DFT results

formula, space group, system, theory, result, experiment
C4H3RuO4P, "Cc, no. 9", -, GGA-PBEsol, calculated Eg (direct) 3.180 eV, -
B2BaBiO7Sb, "R3, no. 146", -, HSE, calculated Eg (direct) 4.077 eV; harmonic mean of the directional hole effective masses 1.160 mₑ, -
rock-salt ZnO, Fm-3m, +0.75% uniaxial strain along [001], LDA+U, calculated Eg (direct) 3.256 eV, "unstrained ZnO (P63mc): band gap = 3.37 eV (powder, 10 K, photoluminescence)"
ordered OsSbTe0.5S0.5, "P-1, no. 2", uniaxial strain ε = -1.2% along [010], GGA-PBEsol, calculated Eg (direct) 0.855 eV, -
Bi2Si3O9, P63/m, "+1.5% biaxial strain in the (10-10) plane, other dimensions held", GGA-PBEsol, calculated Eg (direct) 3.519 eV, -
C18H12Br4, P-1, at 4 GPa, r2SCAN+D4, calculated Eg (direct) 1.218 eV, -
I7Nb3Te, "P3m1, no. 156", uniaxial strain ε = +1.6% along [11-20], TASK, calculated Eg (direct) 0.859 eV, -
ordered Cd0.75Zn0.25S0.5Te0.5, "R3m, no. 160", +0.5% equibiaxial strain in (0001), HSE, "calculated Eg (direct) 0.978 eV; energy difference ΔE with respect to the unstrained lattice 0.407 meV atom⁻¹; average in-plane normal stress (+ tensile, − compressive) 0.452 GPa", -
MgCu2TiTe4, I-4, -, PBEsol+SOC, calculated Eg (direct) 0.848 eV, -
bismuth sulfide, "P31c, no. 159", -, HSEsol, calculated Eg (direct) 1.619 eV, Bi2S3 (Pnma): smallest direct gap = 1.7 eV (electrodeposited film)
C6H10INO2, "P-1, no. 2", P = 4 GPa, r2SCAN+D3(BJ), calculated Eg (direct) 4.021 eV, -
β-TeO2, Pbca, -, HSE06+D3, calculated Eg (direct) 3.453 eV, optical gap = 3.7 eV (optical absorption)
AgNa2S6Tl3, "C2/m, no. 12", +0.75% equibiaxial strain in (001), vdW-DF-C09, calculated Eg (direct) 0.310 eV, -
RbKCuP, P21/m, -, LAK, calculated Eg (direct) 1.492 eV, -
InGa3Te2Se2, Cm, "-3% uniaxial strain along [010], other dimensions held", HSE06+D3, "calculated Eg (direct) 1.135 eV; energy difference ΔE with respect to the unstrained lattice 7.082 meV atom⁻¹; σ (uniaxial, tension positive) -2.506 GPa", -
magnesium orthogermanate, "I-42d, no. 122", +3% equibiaxial strain in (001), TASK, calculated Eg (direct) 5.595 eV, "Mg2GeO4 (spinel, Fd-3m): optical gap = 5.1 eV (film, spectroscopic ellipsometry)"
Ca2LaAsO6, P21/c, -, r²SCAN, calculated Eg (direct) 3.991 eV, -
ordered BaAu2SnSe0.5S2.5Te, "P1, no. 1", constrained to the Ba2Ag4Sn2SeS5Te2 lattice, HSE, calculated Eg (direct) 0.913 eV, -
RbAuI4O12, C2, -, LAK, calculated Eg (direct) 2.812 eV, band gap = 2.5 eV
C20H14F4O4, P-1, at 0.5 GPa, r2SCAN+rVV10, calculated Eg (direct) 2.587 eV, -
AgAsLi2S3Se, "Cm, no. 8", +1.2% equibiaxial strain in (100), r²SCAN, calculated Eg (direct) 1.897 eV, -
MgNa2Se4Sn, "I-4, no. 82", constrained to the MgAg2SnSe4 lattice, TASK, calculated Eg (direct) 3.430 eV, -
Cu3K2RbSb2, "R-3m, no. 166", -, BLYP, calculated Eg (direct) 1.286 eV, -
cubic barium titanate, -, +3% [001]/[110] shear strain, GGA-PBEsol, calculated Eg (direct) 1.722 eV, "unstrained BaTiO3 (Pm-3m): band gap = 3.41 eV (thermal gap from high-temperature equilibrium conductivity (above 600 C), conductivity minimum vs PO2)"
Cd4PbS5, R3m, -, GW (G0W0@r2SCAN), calculated Eg (direct) 2.261 eV, -
Cd5Mg2Te7, "R3m, no. 160", uniaxial strain ε = -2.4% along [0001], M05-2X, calculated Eg (direct) 4.041 eV, -
MgCd2Hg2Te5, I-4m2, "+2% uniaxial strain along [001], other dimensions held", r2SCANh, calculated Eg (direct) 0.986 eV, -
O10Sr4Zr3, "I4/mmm, no. 139", uniaxial strain ε = +3% along [100], M05-2X, calculated Eg (direct) 8.402 eV, -
ordered Ba3Hf0.5Ti1.5O7, "Amm2, no. 38", constrained to the Ba6HfZr3O14 lattice, HSE, calculated Eg (direct) 3.236 eV, -
tetragonal BiOBr, P4/nmm, -4.5% biaxial strain in the (001) plane, GW (G0W0@PBE), calculated Eg (direct) 4.499 eV; median photon energy hν for optical transitions 7.335 eV, "unstrained BiOBr (P4/nmm): smallest direct gap = 3.0 eV (293 K, optical absorption)"
CsF4P, "C2, no. 5", -, DD-r2SCANH, calculated Eg (direct) 8.896 eV, -
AlCOY, "R-3m, no. 166", -, M11, calculated Eg (direct) 7.022 eV, -